Compound	Space group	System	lab value	Method	Remark	Result
Mo3Co	Pm-3n	-	-	DFT-PBEsol	without LO-TO splitting	highest Γ-point phonon frequency 309 cm-1
CdZn3Se2STe	Cm, No. 8	-	-	DFT-PBEsol	without LO-TO splitting	highest Γ-point phonon frequency 271 cm-1
Li2InGaSe4	I-4, No. 82	-	-	DFT-r2SCAN	-	formation enthalpy -1.05 eV/atom
GaAl2N3	Immm, No. 71	-	GaAl2N3 (alloy, P63mc): band gap = 4.87 eV (film, optical transmittance and reflectance)	DFT-HSE06	-	calculated min. direct gap 4.276 eV
4H-Ag	P63/mmc	-2.4% uniaxial strain along [11-20]	-	HISS	-	DOS near E_F (about ±0.2 eV) 0.231 states/eV per atom; mean Fermi speed 15.43 10⁵ m/s; applied uniaxial stress (σ > 0 for tension) -2.424 GPa
Mg2CdPd3Zn2	Immm, No. 71	-	-	r2SCAN+rVV10	-	DOS near E_F (about ±0.2 eV) 0.266 states/eV per atom
NaCaP	P-62m, No. 189	-	-	PET-MAD-S 1.6+D3(BJ) (machine-learned potential)	-	wavenumber of the lowest-lying optical phonon at the Brillouin zone centre (negative if imaginary) 139.6 cm-1
Zn5NiO6	C2/m, No. 12	-	-	DFT-r2SCAN	-	largest atomic spin magnetic moment 1.659 μ_B
NaNbS2	P63/mmc, No. 194	-	-	DFT (LDA)	-	calculated band-gap energy 0.56 eV
Hf2TaSn	Cmcm	-	-	r2SCAN+SOC	-	formation enthalpy -0.22 eV/atom
HgZn5S3Se3	P3m1	-	-	DFT-r2SCAN	-	effective mass of electrons 0.15 m_0
BaIn2Ga2	I4/mmm, No. 139	at 4 GPa	-	DFT-r2SCAN	-	calculated band-gap energy 0.00 eV